Simulation summary

Formula & Symmetry & System & experiment & Theory & Remark & Result \\
\hline
ordered CaSn₀.₅Ge₀.₅Se₂ & P2/m & - & - & HSE06 & - & calculated widest gap in the density of states around EF 1.508 eV; calculated energy gap between occupied and unoccupied states 1.508 eV \\
Lu₂O₄Sr & I4₁/amd & point defect Cl_{O}, 1 in every 16 substituted & - & AM05 & - & calculated widest gap in the density of states around EF 3.224 eV; calculated energy gap between occupied and unoccupied states 0.000 eV \\
Ga₂Te₅ & I4/m & point defect Sc_{Te} (3-fold site), 1 in every 20 substituted & Ga2Te5 (I4/m): smallest direct gap 1.36 eV (film, optical absorption corrected for scattering) & HLE16 & - & calculated widest gap in the density of states around EF 0.350 eV; calculated energy gap between occupied and unoccupied states 0.350 eV \\
CdMg₂Se₃ & Cc & - & - & PBEsol & - & calculated widest gap in the density of states around EF 1.794 eV; calculated energy gap between occupied and unoccupied states 1.794 eV \\
Hg3Zn2Se2Te3 & Cm & - & - & HSE06 & - & calculated widest gap in the density of states around EF 0.439 eV; calculated energy gap between occupied and unoccupied states 0.439 eV \\
BaCl₄Zn & Pbcn & point defect Va_{Ba}[0], supercell size: 24 atoms & - & SOGGA & - & calculated widest gap in the density of states around EF 4.440 eV; calculated energy gap between occupied and unoccupied states 0.000 eV \\
Be₂Cd₂S₇Zn₃ & Cm & point defect Va_{S}[0] (next to 1 Be, 1 Cd and 2 Zn), supercell size: 42 atoms & - & evGW@r2SCAN & - & calculated widest gap in the density of states around EF 3.616 eV; calculated energy gap between occupied and unoccupied states 3.616 eV \\
CdMgO₇Zn₅ & R3m & - & - & r2SCAN0 & - & calculated widest gap in the density of states around EF 2.958 eV; calculated energy gap between occupied and unoccupied states 2.958 eV \\
rhombohedral In₂O₃ & - & point defect Au_{In}, dopant: Au, 6.25% & undoped In2O3 (corundum type, R-3c): band gap 3.0 eV (approximate) & PBE0 & - & calculated widest gap in the density of states around EF 2.330 eV; calculated energy gap between occupied and unoccupied states 2.330 eV; net spin magnetic moment per cell 2 μB; largest local spin magnetic moment μ_spin 0.952 μB \\
BaZnOS & Pca21 & neutral S vacancy, 32-atom cell & undoped BaZnOS (Cmcm): optical gap 3.9 eV (give or take 0.3, at an unstated temperature, by diffuse-reflectance spectroscopy) & DD-r2SCANH & - & calculated widest gap in the density of states around EF 3.069 eV; calculated energy gap between occupied and unoccupied states 3.069 eV \\
F₆NiRh & P312 & point defect Fᵢ[0], supercell size: 24 atoms & - & HSE06 & doubtful & calculated widest gap in the density of states around EF 1.960 eV \\
ordered Ge₀.₄Si₀.₆ & I4₁ & point defect B_{Si} (next to 1 Ge and 3 Si), 1 in every 24 substituted & - & SCAN+rVV10 & - & calculated widest gap in the density of states around EF 0.653 eV; calculated energy gap between occupied and unoccupied states 0.000 eV \\
filled skutterudite Fe₄P₁₂Th & - & - & - & DD-r2SCANH & - & calculated widest gap in the density of states around EF 0.990 eV; calculated energy gap between occupied and unoccupied states 0.990 eV \\
Al₄Mg₈N₁₅SeTa₄ & P1 & - & - & HSE06 & - & calculated widest gap in the density of states around EF 3.089 eV; calculated energy gap between occupied and unoccupied states 0.976 eV; largest local spin magnetic moment μ_spin 0.546 μB \\
Ca₅Ge₃O₁₁ & P1̄ & - & - & r2SCAN & - & calculated widest gap in the density of states around EF 4.110 eV; calculated energy gap between occupied and unoccupied states 4.110 eV \\
BaF₅La & C2/c & point defect La_{Ba}[0], supercell size: 28 atoms & - & HSE03 & - & calculated widest gap in the density of states around EF 7.066 eV; calculated energy gap between occupied and unoccupied states 1.628 eV; net spin magnetic moment per cell 1 μB; largest local spin magnetic moment μ_spin 0.200 μB \\